{"formula": "GaSnAgF6", "sg": "P3", "case": "+3% equibiaxial strain in (0001), other strain components zero", "xc": "LDA", "calculated minimum direct band gap [eV]": 3.479}
{"formula": "Ag3PS4", "sg": "Pmn2_1", "case": "+1% equibiaxial strain in (100), other strain components zero", "observed": "unstrained Ag3PS4 (Pmn21): band gap = 2.43 eV (powder, diffuse reflectance)", "xc": "HISS", "calculated VBM–CBM gap [eV]": 2.73}
{"formula": "ScAsO4", "sg": "Cmmm", "xc": "r2SCAN", "D_calc [g/cm^3]": 4.798, "average nearest-neighbour interatomic distance [angstrom]": 1.869, "unit cell dimension a [angstrom]": 6.388, "lattice constant b [angstrom]": 6.740, "lattice constant c [angstrom]": 2.956, "mean bond length between the As site and its 6 nearest neighbours [angstrom]": 1.867}
{"formula": "Fe4Sn3", "sg": "I4/mmm", "xc": "HSE06", "E_f [eV atom⁻¹]": 0.14}
{"formula": "Cu3Pt2", "sg": "C2/m", "xc": "EAM (force field)", "minimum optical phonon frequency ω_min at the Γ point (imaginary modes negative) [cm-1]": 99.07}
{"formula": "Sr2SiO4", "sg": "I4/mmm", "xc": "PBEsol", "second-order elastic constant C13 [GPa]": 88.87, "second-order elastic constant C33 [GPa]": 254.0, "second-order elastic constant C44 [GPa]": 75.01, "Poisson's ratio (Voigt–Reuss–Hill average)": 0.247, "longitudinal sound speed in the polycrystalline material [km s⁻¹]": 6.890, "transverse acoustic velocity vT in polycrystalline form [km s⁻¹]": 3.992}
{"formula": "CoNiCu2", "sg": "P4/mmm", "xc": "PBEsol+SOC", "magnetic moment per atom [μB per atom]": 0.56}
{"formula": "HgCd3S3Te", "sg": "Cm", "xc": "r2SCAN+D3(BJ)-ATM", "mean atomic volume [Å³ per atom]": 27.4}
{"formula": "LaAl", "sg": "Pm-3m", "xc": "LDA", "mean atomic volume [Å³ per atom]": 25.8}
{"formula": "AlScO3", "sg": "Pm-3m", "xc": "SevenNet-l3i5 (machine-learned potential)", "remark": "without LO-TO splitting", "highest phonon wavenumber at q = 0 (without LO–TO splitting) [cm-1]": 816}
{"formula": "CdPb2S2Se", "sg": "P3m1", "xc": "rev-vdW-DF2", "mean atomic volume [Å³ per atom]": 25.9}
{"formula": "A15 Nb3Si", "sg": "Pm-3n", "xc": "HSE12s", "D(E) averaged from about 0.4 eV below to about 0.4 eV above EF [states/eV per atom]": 0.938}
{"formula": "Au2RbNa", "sg": "P4/mmm", "xc": "PBEsol", "remark": "without LO-TO splitting", "highest phonon wavenumber at q = 0 (without LO–TO splitting) [cm-1]": 169}
{"formula": "CdPbSSe", "sg": "P3m1", "xc": "r2SCANh", "calculated minimum direct band gap [eV]": 2.279}
{"formula": "Mg2Y3In", "sg": "P-3m1", "xc": "MACE-MPA-0 (machine-learned potential)", "mean atomic volume [Å³ per atom]": 27.1}
{"formula": "SnNiLuLi", "sg": "F-43m", "case": "under biaxial strain of -1% in the (001) plane", "xc": "HSE06", "mean atomic volume [Å³ per atom]": 16.5}